Calculated properties

r²SCAN+D3(BJ) run on BaSn2O3(110) surface (space group C2/c), 5.0 Å slab finished: theoretical smallest direct gap = 2.200 eV
HSE06 run on ordered In0.5Al0.5Se(010) surface (space group Cc), 8.7 Å slab finished: theoretical smallest direct gap = 2.696 eV
HSE12 run on YInSe3(010) surface (space group P21/m), 6.2 Å slab finished: theoretical smallest direct gap = 2.710 eV
N12 run on YAlCO(11-20) surface (space group R-3m), 6.9 Å slab finished: theoretical smallest direct gap = 1.403 eV
r2SCAN run on BaCaCdAs2 (space group Cmc21) finished: theoretical smallest direct gap = 1.138 eV
HSE03 run on Ga3Al2As5 (space group I-4m2), (100) surface, 8.0 Å film finished: theoretical smallest direct gap = 1.993 eV; vs lab value: Al0.40Ga0.60As (alloy, F-43m): band gap 1.92 eV (film, 296 K, band-edge photoluminescence peak energy, composition by AES)
HSEsol run on ordered K1.5Na1.5Bi(11-20) surface (space group P3m1), 5.6 Å slab finished: theoretical smallest direct gap = 0.686 eV
HSE06+D3 run on SnZnS2 (space group Cm), sheet, 3-layer slab finished: theoretical smallest direct gap = 2.906 eV
HISS+SOC run on In4GaP4Sb(010) surface (space group Imm2), 6.3 Å slab finished: theoretical smallest direct gap = 1.023 eV
vdW-DF-cx run on CdCl2 (space group R-3m), sheet, 5-layer slab finished: theoretical smallest direct gap = 3.606 eV; vs lab value: bulk CdCl2 (R-3m): band gap 6.4 eV (single crystal, near-normal-incidence reflectance)
MS-PBEl run on In3Ga3S2Te4 (space group Cm) finished: theoretical smallest direct gap = 1.111 eV
LDA run on ordered Hg0.2Zn0.8Te (space group Imm2) finished: theoretical smallest direct gap = 0.565 eV
PBEsol run on Ba4SbBiO(100) surface (space group I4mm), 10.4 Å slab finished: theoretical smallest direct gap = 0.427 eV
HSE06 run on In2Al3PAs4 (space group Cm) finished: theoretical smallest direct gap = 1.824 eV
HSE06 run on Y4ScSb5(100) surface (space group I4/m), 9.6 Å slab finished: theoretical smallest direct gap = 0.584 eV
HSE06 run on K2MgGeSe4 (space group I-42m) finished: theoretical smallest direct gap = 3.098 eV
HSE06+D3(BJ) run on Bi2Sb4Se4Te5 (space group Cm), sheet, 1 layer finished: theoretical smallest direct gap = 1.086 eV
HSE06 run on CsBr, (10-10) film, roughly 13 Å in thickness, outermost Cs sites occupied by K finished: theoretical smallest direct gap = 5.080 eV
r²SCAN+rVV10 run on ZrGe2O6 (space group P-31m) finished: theoretical smallest direct gap = 4.326 eV
HISS+SOC run on Cs2TiF6(110) surface (space group Fm-3m), 12.7 Å slab finished: theoretical smallest direct gap = 8.139 eV
HSE06+D3 run on SrMg2I6 (space group C2/m), sheet, 2 layers finished: theoretical smallest direct gap = 4.514 eV
HSE06 run on BeHgZn3Te5(100) surface (space group Imm2), 8.5 Å slab finished: theoretical smallest direct gap = 2.027 eV
HSE06+D3(BJ) run on Ag2TeCl6 (space group R-3), sheet, 2-layer slab finished: theoretical smallest direct gap = 3.590 eV, hole mass (harmonic mean over directions) = 5.407 m_e
BLYP run on MgTe(010) surface (space group Pmmn), 14.0 Å slab finished: theoretical smallest direct gap = 2.313 eV; vs lab value: bulk MgTe (zincblende, F-43m): band gap 3.4 eV (direct, low temperature)